DFT results

We ran GGA-PBE on Cd4SSeTe2 [Pm] (+0.5% uniaxial strain along [010]) (remark: doubtful: the gap is so narrow that the bands may be crossed or inverted) and found that its calculated smallest direct gap is 0.126 eV. We ran HSE06@PBE on Ca6PSbCl6 [P4/mmm] (on the lattice of Ca6PAsCl6) and found that its calculated smallest direct gap is 2.660 eV. We ran HSEsol on GeSnO4 [P63mc] and found that its calculated smallest direct gap is 4.011 eV. When NbTi4N5 [I4/m] is calculated with r²SCAN, the N(E) within ~0.2 eV of E_F is 0.363 states/eV per atom. When Al6P5As [P3m1] is calculated with HSE06@PBE, the calculated band gap E_g is 2.34 eV. We ran PBE+U on MnNa2RbO3 [Pnma] and found that its magnetization M is 0.57 μB/atom. We ran GFN1-xTB (tight binding) on B1 SiC and found that its energy relative to the R3m phase is 825.2 meV atom⁻¹. When TiZrPb2O6 [P4mm] (P4mm order with 33% unlike pairs) is calculated with PET-OMAD-S (machine-learned potential) (remark: doubtful: it relaxed to a cell whose proportions differ from the given one's by over 8%), the E − E(I4mm ordering) is 6.149 meV atom⁻¹. When Pt6CoSi [P4/mmm] is calculated with GGA-PBE (remark: doubtful: it includes the strain energy of another functional's geometry), the ΔH_f is -0.15 eV/atom. When a sheet of SbVTe4 is calculated with GGA-PBE, the magnetization M is 0.18 μB/atom. When Al4AsSb3 [Cmmm] is calculated with LAK, the atomic volume is 21.4 Å3/atom. When Al3In5N8 [C2/m] is calculated with DFT-LDA, the calculated band gap E_g is 1.10 eV. We ran GLLB-SC on Li2GeTeO6 [R3] (-1% biaxial strain in the (11-20) plane) and found that its electron effective mass is 0.56 m0. When TlO4Cl [F-43m] (+1.5% biaxial strain in the (001) plane) is calculated with GGA-PBE, the calculated band gap E_g is 4.52 eV. We ran SevenNet-0 (machine-learned potential) on Nb6CN2 [P312] and found that its atomic volume is 14.0 Å3/atom. We ran PBEsol+D3(BJ) on Na2LiSe3 [Cmcm] (on the lattice of Na2LiS3) and found that its N(E) within ~0.4 eV of E_F is 0.257 states/eV per atom. We ran PET-MAD-S 1.6 (machine-learned potential) on AgCNS [P63mc] and found that its ΔH_f is 0.19 eV/atom. As measured, AgCNS (thiocyanate, C2/c) has a formation enthalpy of 21 kcal/mol (298 K). When SnGeSi2O8 [C2/m] is calculated with GGA-PBEsol (remark: without LO-TO splitting), the highest-frequency Γ mode without LO–TO splitting is 846 cm-1. When a sheet of Hf2VSnS8 is calculated with GGA-PBEsol, the mean nearest-neighbor separation is 2.455 Å, the separation of the outermost nuclei along the surface normal is 3.306 Å, the lattice parameter a is 3.533 Å, the unit-cell parameter b is 12.22 Å and the average distance from the V site to its 6 nearest neighbors is 2.393 Å. We ran GGA-PBEsol on In2Pb [Fm-3m] (remark: doubtful) and found that its N(E) within ~0.2 eV of E_F is 0.276 states/eV per atom. We ran DFT-LDA on Hf3VCN3 [Amm2] and found that its magnetization M is 0.03 μB/atom. We ran BLYP on HfZrPb2O6 [P4mm] (on the lattice of Pb2ZrTiO6) (remark: doubtful: it relaxed to a cell whose proportions differ from the given one's by over 8%) and found that its calculated band gap E_g is 2.31 eV. When NbSi3C2Ge2 [Cm] is calculated with GFN1-xTB (tight binding), the θ_D^el is 383.8 K. We ran GGA-PBEsol on GaIn3N4 [Cm] (+2.4% biaxial strain in the (100) plane) and found that its lattice parameter a is 12.57 Å, its unit-cell parameter b is 3.525 Å, its c is 6.124 Å, its mass per unit volume is 6.575 g/cm^3, its mean nearest-neighbor separation is 2.068 Å and its shortest center-to-vertex distance in the Ga coordination polyhedron is 1.972 Å. When Sn4S5TeSe2 [Cm] is calculated with MS2, the calculated band gap E_g is 0.35 eV. We ran HSEsol on RuNbSr2O6 [I4/m] and found that its maximum site-projected spin moment is 0.823 Bohr magnetons. When PtTe [R-3m] (+0.5% biaxial strain in the (0001) plane) is calculated with rev-vdW-DF2, the lattice parameter a is 4.006 Å, the c is 20.08 Å, the mass per unit volume is 11.52 g/cm^3, the mean nearest-neighbor separation is 2.625 Å, the shortest center-to-vertex distance in the Te coordination polyhedron is 2.625 Å and the maximum distance from Te to its first-shell neighbors is 2.625 Å. In the lab, unstrained PtTe (ZrCl type, R-3m) shows a = 3.963, c = 19.983 Å (monoclinic structure described in idealised rhombohedral symmetry, hexagonal axes). When Sn2ZnCdO6 [R3] (-2.25% biaxial strain in the (10-10) plane) is calculated with GGA-PBE, the electron effective mass is 0.18 m0. When hexagonal diamond Si [P63/mmc] is calculated with GGA-PBEsol, the C33 is 210.1 GPa and the C44 is 47.02 GPa. When TlCsBr3 [Pm-3m] is calculated with GGA-PBE, the N(E) within ~0.2 eV of E_F is 0.241 states/eV per atom, the G_Hill is 6.12 GPa, the Young's modulus E in the Hill approximation is 16.48 GPa, the C11 is 27.90 GPa, the C12 is 12.87 GPa and the C44 is 5.33 GPa. When wurtzite AlSb [P63mc] is calculated with PET-OMat-S (machine-learned potential), the atomic volume is 30.2 Å3/atom. In the lab, AlSb (F-43m) shows a volume of 28.86 Å³/atom (diffraction). When Sn3MgO4 [P4mm] is calculated with TPSS (remark: doubtful: it includes the strain energy of another functional's geometry), the ΔH_f is -1.60 eV/atom.